Calculated properties

According to GGA-PBEsol, Na2Ga2S3Se in C2 (remark: without LO-TO splitting) has a highest optical phonon frequency at Γ of 365 1/cm.

At the GGA-PBEsol level, the aluminum arsenide AlAs in P4_2/mnm (-2.4% uniaxial strain along [110]) (remark: without LO-TO splitting) shows a highest optical phonon frequency at Γ of 377 1/cm. As measured, unstrained AlAs (zinc blende, F-43m) has a highest zone-centre phonon of 363 cm⁻¹ (Raman).

At the GGA-PBEsol level, ceria (CeO2) in Fm-3m (+3% shear strain between [001] and [110]) (remark: without LO-TO splitting) shows a highest optical phonon frequency at Γ of 436 1/cm. As measured, unstrained CeO2 (fluorite, Fm-3m) has a highest zone-centre phonon of 465 cm⁻¹.

At the GGA-PBEsol level, zinc-blende CuO (-2.4% uniaxial strain along [110]) (remark: without LO-TO splitting) shows a highest optical phonon frequency at Γ of 333 1/cm. In the lab, unstrained CuO (monoclinic tenorite, C2/c) shows a highest zone-centre phonon of 633.5 cm⁻¹ (powder, in situ Raman).

According to GGA-PBEsol, the Ba-Zn-Ga compound BaZnGa in P6_3/mmc (on the lattice of SrZnGa) (remark: without LO-TO splitting) has a highest optical phonon frequency at Γ of 190 1/cm.

At the SevenNet-l3i5 (machine-learned potential) level, PbCl2 in P21/m (+1.5% biaxial strain in the (100) plane, other dimensions held) (remark: without LO-TO splitting) shows a highest optical phonon frequency at Γ of 176 1/cm.

According to EAM (force field), the W-Ni compound WNi3 in I4/mmm (remark: without LO-TO splitting) has a highest optical phonon frequency at Γ of 299 1/cm.

At the PET-OMAD-S (machine-learned potential) level, CuAl2-type AgIn2 (-3% biaxial strain in the (110) plane) (remark: without LO-TO splitting) shows a highest optical phonon frequency at Γ of 209 1/cm.

According to GGA-PBEsol, Ge3Si in P-6m2 (remark: without LO-TO splitting) has a highest optical phonon frequency at Γ of 450 1/cm.

At the LDA level, Te2Se in P63mc (+3% uniaxial strain along [1-100]) (remark: without LO-TO splitting) shows a highest optical phonon frequency at Γ of 191 1/cm.

At the GGA-PBEsol level, the Zr-Co-Ir-In compound Zr2CoIr3In2 in C222 (+3% biaxial strain in the (010) plane) (remark: without LO-TO splitting) shows a highest optical phonon frequency at Γ of 237 1/cm.

At the PET-OMat-S+D3(BJ) (machine-learned potential) level, the zirconium vanadium iodide ZrVI6 in P-31m (remark: not the ground state; without LO-TO splitting) shows a highest optical phonon frequency at Γ of 221 1/cm.